DFT results

With r²SCAN+DMFT at 600 K, paramagnetic, we obtain for double perovskite Ca2CoTeO6 (double counting: following, kelvin: 600) a band gap of the paramagnetic state from DMFT of 3.2 eV, a maximum single-axis long-lived local moment of the paramagnetic phase from DMFT of 2.85 Bohr magnetons and a max. local √⟨m_z²⟩ (DMFT) of 2.88 Bohr magnetons.

With PBEsol+DMFT at 600 K, paramagnetic, we obtain for gamma-Fe2WO6 (double counting: following, kelvin: 600) a band gap of the paramagnetic state from DMFT of 2.1 eV, a maximum single-axis long-lived local moment of the paramagnetic phase from DMFT of 4.69 Bohr magnetons and a max. local √⟨m_z²⟩ (DMFT) of 4.72 Bohr magnetons.

Calculations on orthorhombic Ni7Pt3 [Pmm2] (double counting: fixed, kelvin: 600) with r²SCAN+DMFT at 600 K with a fixed double counting, paramagnetic yield a band gap of the paramagnetic state from DMFT of 0.0 eV and a maximum single-axis long-lived local moment of the paramagnetic phase from DMFT of 0.31 Bohr magnetons.

Calculations on tetragonal Mn5B3 [I4/mcm] (double counting: fixed, kelvin: 300) with r²SCAN+DMFT at 300 K with a fixed double counting, paramagnetic yield a band gap of the paramagnetic state from DMFT of 0.0 eV, a maximum single-axis long-lived local moment of the paramagnetic phase from DMFT of 0.69 Bohr magnetons and a max. local √⟨m_z²⟩ (DMFT) of 2.11 Bohr magnetons.

With r²SCAN+DMFT at 600 K with a fixed double counting, paramagnetic, we obtain for orthorhombic LaCoNi4 [Cmmm] (double counting: fixed, kelvin: 600) a band gap of the paramagnetic state from DMFT of 0.0 eV.

Calculations on FeNiPt2 [P4/mmm] (double counting: fixed, kelvin: 600) with r²SCAN+DMFT at 600 K with a fixed double counting, paramagnetic yield a band gap of the paramagnetic state from DMFT of 0.0 eV, a maximum single-axis long-lived local moment of the paramagnetic phase from DMFT of 2.73 Bohr magnetons and a max. local √⟨m_z²⟩ (DMFT) of 2.92 Bohr magnetons.

With r²SCAN+DMFT at 600 K, paramagnetic, we obtain for NiTeO3 [Pnma] (double counting: following, kelvin: 600) a band gap of the paramagnetic state from DMFT of 4.6 eV, a maximum single-axis long-lived local moment of the paramagnetic phase from DMFT of 1.88 Bohr magnetons and a max. local √⟨m_z²⟩ (DMFT) of 1.92 Bohr magnetons.

Calculations on trigonal Ti2Mn4Al3 [P-3m1] (double counting: fixed, kelvin: 600) with r²SCAN+DMFT at 600 K with a fixed double counting, paramagnetic yield a band gap of the paramagnetic state from DMFT of 0.0 eV and a max. local √⟨m_z²⟩ (DMFT) of 2.34 Bohr magnetons.

Calculations on Ni2SiO4 spinel (double counting: following, kelvin: 600) with r²SCAN+DMFT at 600 K with no U on the anions, paramagnetic yield a band gap of the paramagnetic state from DMFT of 4.4 eV, a maximum single-axis long-lived local moment of the paramagnetic phase from DMFT of 1.84 Bohr magnetons and a max. local √⟨m_z²⟩ (DMFT) of 1.88 Bohr magnetons.

Calculations on orthorhombic MnFe2Sn3 [Cmmm] (double counting: fixed, kelvin: 600) with r²SCAN+DMFT at 600 K with a fixed double counting, paramagnetic yield a band gap of the paramagnetic state from DMFT of 0.0 eV, a maximum single-axis long-lived local moment of the paramagnetic phase from DMFT of 2.83 Bohr magnetons and a max. local √⟨m_z²⟩ (DMFT) of 3.15 Bohr magnetons.

Calculations on L21 Co2FeGa (double counting: fixed, kelvin: 600) with r²SCAN+DMFT at 600 K with a fixed double counting, paramagnetic yield a band gap of the paramagnetic state from DMFT of 0.0 eV, a maximum single-axis long-lived local moment of the paramagnetic phase from DMFT of 2.61 Bohr magnetons and a max. local √⟨m_z²⟩ (DMFT) of 2.82 Bohr magnetons. Experiment gives Co2FeGa (Fm-3m) a band gap of 0 eV (metallic, no gap).

With r²SCAN+DMFT at 600 K with a fixed double counting, paramagnetic, we obtain for tetragonal MnFeAl4 [P4/mmm] (double counting: fixed, kelvin: 600) a band gap of the paramagnetic state from DMFT of 0.0 eV and a max. local √⟨m_z²⟩ (DMFT) of 2.16 Bohr magnetons.

With r²SCAN+DMFT at 600 K with a fixed double counting, paramagnetic, we obtain for FeSn2 [I4/mcm] (double counting: fixed, kelvin: 600) a band gap of the paramagnetic state from DMFT of 0.0 eV, a maximum single-axis long-lived local moment of the paramagnetic phase from DMFT of 1.48 Bohr magnetons and a max. local √⟨m_z²⟩ (DMFT) of 2.17 Bohr magnetons.

Calculations on monoclinic Mn2Se3 [C2/m] (double counting: fixed, kelvin: 600) with r²SCAN+DMFT at 600 K with a fixed double counting, paramagnetic yield a band gap of the paramagnetic state from DMFT of 0.0 eV, a maximum single-axis long-lived local moment of the paramagnetic phase from DMFT of 4.13 Bohr magnetons and a max. local √⟨m_z²⟩ (DMFT) of 4.24 Bohr magnetons.

Calculations on full-Heusler Co2MnAl (double counting: fixed, kelvin: 600) with r²SCAN+DMFT at 600 K with a fixed double counting, paramagnetic yield a band gap of the paramagnetic state from DMFT of 0.0 eV, a maximum single-axis long-lived local moment of the paramagnetic phase from DMFT of 3.17 Bohr magnetons and a max. local √⟨m_z²⟩ (DMFT) of 3.41 Bohr magnetons.

With r²SCAN+DMFT at 600 K, paramagnetic, we obtain for wolframite-type MnMoO4 [P2/c] (double counting: following, kelvin: 600) a band gap of the paramagnetic state from DMFT of 1.5 eV, a maximum single-axis long-lived local moment of the paramagnetic phase from DMFT of 4.74 Bohr magnetons and a max. local √⟨m_z²⟩ (DMFT) of 4.77 Bohr magnetons.